DFT results

Within rev-vdW-DF2, WMoSe4 (space group P-3m1, no. 164) (+3% biaxial strain in the (0001) plane) is found to have a cell volume per atom of 21.5 Å3/atom.

Within PET-OMAD-S (machine-learned potential), LiNbS3 (space group R3c) (+1.5% biaxial strain in the (0001) plane) is found to have a cell volume per atom of 19.1 Å3/atom.

HfWO5 (space group Pm, no. 6) (+4.5% biaxial strain in the (100) plane) was studied in DFT (PBEsol), where its cell volume per atom equals 14.4 Å3/atom.

Within DFT (r2SCAN), BaSrZr2O6 (space group Pmm2) is found to have a cell volume per atom of 14.6 Å3/atom.

Within PET-OMAD-S (machine-learned potential), C3Si5 (space group C2/c, no. 15) is found to have a cell volume per atom of 12.6 Å3/atom.

Within DFT (PBE), Ta2CN (space group Imm2, no. 44) is found to have a cell volume per atom of 11.2 Å3/atom.

Within DFT (LDA), Au2Pb (space group Fd-3m, no. 227) is found to have a cell volume per atom of 20.6 Å3/atom. Measurements on Au2Pb (Fd-3m) find a volume of 20.75 Å³/atom (diffraction).

MgCdCu4Si2Se8 (space group Pm, no. 6) was studied in CHGNet 0.3.0 (machine-learned potential), where its cell volume per atom equals 22.9 Å3/atom.